First-principles data

SbSeI (Pnma) by r2SCAN+rVV10 → calculated bandgap energy 1.14 eV; vs experiment: band gap 1.71 eV